Calculated properties

Crystal & Space group & System & Theory & Remark & Result & observed \\
\hline
Si & - & Ti migration by the interstitial mechanism, diamond-cubic, charge 0, unpaired electrons: 2 & RPA+ on HSE06's orbitals & The program warned of gap_may_close & migration barrier (in all three dimensions) 1.88 eV & - \\
Gd2Sn2O7 & Fd-3m & - & r²SCAN & - & net moment 0.00 μB/atom & - \\
SrZn2AlGe & Imm2 & (001) surface, ending in Sr over Ge and, on the other side, ending in Zn over ZnAl & r²SCAN & - & mean surface energy 1.07 J/m²; mean tensile surface stress averaged over directions 0.1 N/m & - \\
calcium zinc antimonide (CaZn$_{2}$Sb$_{2}$) & No. 164 & Sb self-interstitial, at the defect's most favorable μ limit & r2SCAN+rVV10 with HSE06 band edges & further charges may be stable & formation energy with Fermi level at valence band top (charge 0) 2.79 eV; formation energy with Fermi level at valence band top (charge -1) 2.80 eV & - \\
silver zinc gallium selenide (AgZn$_{2}$GaSe$_{4}$) & No. 121 & N atom occupying a Se lattice site & HSE & further charges may be stable & transition level above valence band (0/-1) 0.10 eV; transition level below conduction band (0/-1) 1.74 eV & - \\
YBi15O24 & Pm & (011) surface, ending in O over 2 O and 3 O, from the bulk band edges & r²SCAN & - & ionization energy 5.71 eV & - \\
rutile TiO2 & P42/mnm & Ga on Ti's site next to Nb on Ti's site & HSE & sensitive to the host's soft mode; shallow levels aren't counted & highest stable charge 1 e; lowest stable charge -1 e & - \\
luzonite-type In$_{0.75}$Ga$_{0.25}$As & No. 215 & (210) facet, outermost layer As, subsurface InGa, from the bulk band edges & HSE & - & electron affinity 4.42 eV & - \\
intermetallic TaPd & No. 129 & neutral Pd vacancy, Pd-rich & r²SCAN & - & unrelaxed formation energy 2.59 eV; change of net moment 0.0 μB & - \\
zinc monoxide (ZnO) & - & $\mathrm{Ar_{i}}$ migration, wurtzite, q = 0 & CCSD(T) embedded in RPA+ & this method missed its lab check & migration barrier (within the (0 0 1) plane) 0.72 eV & - \\
PbUO$_{2}$(SeO$_{3}$)$_{2}$ & No. 26 & O vacancy, 4c site (0.35, 0.35, 0.61) & DD-RSH-CAM & further charges may be stable & transition level above valence band (+2/+1) 2.70 eV; transition level below conduction band (+2/+1) 2.68 eV; transition level above valence band (+1/0) 2.87 eV; transition level below conduction band (+1/0) 2.51 eV & - \\
Ti2CS & P63/mmc & (10-10) surface, ending in S (out of Ti2S) over 2 Ti (out of Ti2S) and 2 C & r²SCAN & - & work function 3.95 eV & - \\
zinc-blende mercury(II) selenide & - & - & r2SCAN+rVV10 & - & energy of formation -0.23 eV/atom & formation enthalpy -46 kJ/mol (298 K, thermochemical tables) \\
ZrGeSb & P4/nmm & (001) surface, ending in Sb over Zr & r²SCAN & - & tensile surface stress averaged over directions 0.3 N/m & - \\
ε-iron monosilicide & No. 198 & (100) facet, outermost layer FeSi, subsurface FeSi & r²SCAN & - & mean surface energy 2.16 J/m²; mean tensile surface stress averaged over directions 1.1 N/m & - \\
beryllium monoxide (BeO) & No. 136 & interstitial H & r2SCAN with HSE06 band edges & - & transition level above valence band (+1/-1) 5.55 eV; transition level below conduction band (+1/-1) 3.59 eV & - \\
GaAl3O6 & R-3 & Al vacancy, site 6c at 0 0 0.43, in the growth that favours it most & r2SCAN with HSE06 band edges & - & formation energy with Fermi level at valence band top (charge +2) 3.55 eV; formation energy with Fermi level at valence band top (charge +1) 4.59 eV; formation energy with Fermi level at valence band top (charge -2) 9.30 eV; formation energy with Fermi level at valence band top (charge -3) 12.56 eV & - \\
intermetallic Zr$_{2}$Pd$_{2}$GaBi & No. 122 & (101) facet, outermost layer a half layer of Pd, subsurface ZrBi, Pd and ZrGa, from the bulk band edges & r²SCAN & - & ionization energy 4.16 eV & - \\
magnesium nickel oxide (Mg$_{7}$NiO$_{8}$) & No. 123 & (001) facet, outermost layer MgNiO$_{2}$, subsurface Mg$_{2}$O$_{2}$ and, on the other side, outermost layer Mg$_{2}$O$_{2}$, subsurface Mg$_{2}$O$_{2}$ and Mg$_{2}$O$_{2}$ & r2SCAN+U & - & mean surface energy 1.14 J/m²; filled surface states above valence top 0.20 eV; empty surface states below conduction bottom 0.59 eV; mean tensile surface stress averaged over directions 3.5 N/m & - \\
Hf$_{3}$SiO$_{8}$ & No. 121 & N atom occupying an O lattice site, 8i position, fractional coordinates 0.2, 0.2, 0.42 & r2SCAN with HSE06 band edges & - & transition level above valence band (+3/+2) 1.19 eV; transition level below conduction band (+3/+2) 5.12 eV; transition level above valence band (0/-1) 1.92 eV; transition level below conduction band (0/-1) 4.39 eV & - \\
lithium terbium selenide (LiTbSe$_{2}$) & No. 166 & Li vacancy & HSE & further charges may be stable; 4f levels left out & transition level above valence band (0/-1) 0.03 eV; transition level below conduction band (0/-1) 2.28 eV & - \\
wurtz-stannite Cu$_{2}$MgSiSe$_{4}$ & - & Al atom occupying a Mg lattice site & DD-RSH-CAM & - & transition level above valence band (+1/0) 2.39 eV; transition level below conduction band (+1/0) 0.52 eV; transition level above valence band (0/-1) 2.79 eV; transition level below conduction band (0/-1) 0.12 eV & - \\
ZrOTe & P4/nmm & interstitial H, in the growth that favours it most & r2SCAN+rVV10 with HSE06 band edges & - & formation energy with Fermi level at valence band top (charge +1) 1.18 eV; formation energy with Fermi level at valence band top (charge -1) 1.95 eV & - \\
Mg2Cd3Se5 & I-4m2 & Cd vacancy, site 4e at 0 0 0.2, in the growth that favours it most & r2SCAN+rVV10 with HSE06 band edges & - & formation energy with Fermi level at valence band top (charge +4) 2.01 eV; formation energy with Fermi level at valence band top (charge +3) 1.41 eV; formation energy with Fermi level at valence band top (charge +2) 1.24 eV; formation energy with Fermi level at valence band top (charge 0) 2.56 eV; formation energy with Fermi level at valence band top (charge -1) 3.00 eV; formation energy with Fermi level at valence band top (charge -2) 4.29 eV & - \\